| compound | symmetry | system | theory | remark | result | experiment |
|---|---|---|---|---|---|---|
| CoAl | R-3m | (11-20) surface, 5.4 Å film | DFT-PBE | - | average nearest-neighbor distance 2.412 Å; slab thickness d between the centres of the outermost atoms 4.235 Å; separation of the closest pair of atoms 2.350 Å | - |
| SnSi2 | P3m1 | Co substituting for Si (site 6 of 8), 1 in 32 | r2SCAN+rVV10 | doubtful | energy of substitution 1.45 eV | - |
| TiVSi4 | P2/c | - | DFT-PBEsol | - | density of states N(E) averaged over approximately EF ± 0.4 eV 0.392 states/eV per atom | - |
| HfTiGe2O8 | P-1 | - | MACE-MPA-0+D3(BJ) (machine-learned potential) | - | mean atomic volume 10.5 Å^3/atom | - |
| NiCuAl | Imm2 | - | DFT-PBEsol | doubtful: it includes the strain energy of another functional's geometry | formation energy from the elements -0.33 eV atom⁻¹ | - |
| rock-salt zinc(II) oxide | Fm-3m | - | DFT-PBEsol | - | formation energy from the elements -1.36 eV atom⁻¹ | ZnO (zincite, P63mc): formation enthalpy = -348.3 kJ/mol, or -1.805 eV/atom (298 K) |
| Cu2GeSe4(101) | I-42m | film thickness 14.3 Å | DFT-PBE | - | density of states N(E) averaged over approximately EF ± 0.2 eV 0.660 states/eV per atom | - |
| Ag3Li3Ga2 | P-6m2 | V_Ga^{0} (site 2 of 2), 24-atom cell, μi = μi(pure element) | DFT-PBEsol | - | defect formation enthalpy ΔHf 0.93 eV | - |
| beta-BaCu2S2(100) | - | film thickness 3.9 Å | DFT-PBE | - | E_vac − E_CBM 1.89 eV | - |
| In2PAs(100) | Pmn2_1 | film thickness 8.6 Å | DFT-PBE | - | specific surface energy 0.50 J m⁻² | - |
| orthorhombic osmium diboride | Pmmn | H_i^{0}, 24-atom supercell | DFT-PBE | - | density of states N(E) averaged over approximately EF ± 0.4 eV 0.238 states/eV per atom | - |
| GaAl3N4 | P-43m | C_N, 25% C-doped | hybrid DFT (HSE06) | - | theoretical largest energy gap near the Fermi level 2.129 eV; theoretical energy gap between occupied and unoccupied states 0.000 eV; total spin magnetic moment of the cell 0.998 Bohr magnetons; largest on-site spin moment 0.334 Bohr magnetons | Al0.75Ga0.25N (alloy, wurtzite, P63mc): band gap = 5.25 eV (film, 300 K, deep-UV photoluminescence) |
| HfSiO4 (hafnium orthosilicate) | Pmn2_1 | (100) surface plane, film thickness 6.0 Å | DFT-PBEsol | - | valence band maximum below the vacuum level 7.15 eV | - |
| Ta2Nb2BC | P-3m1 | - | PET-OMAD-S (machine-learned potential) | - | mean atomic volume 14.1 Å^3/atom | - |
| TaSi3C4(11-20) | P3m1 | film thickness 6.3 Å | DFT-PBE | - | E_vac − E_CBM 4.01 eV | - |
| NbVO5(010) | Cm | film thickness 3.7 Å | PBE0+D3(BJ)-ATM | - | valence band maximum below the vacuum level 8.31 eV | - |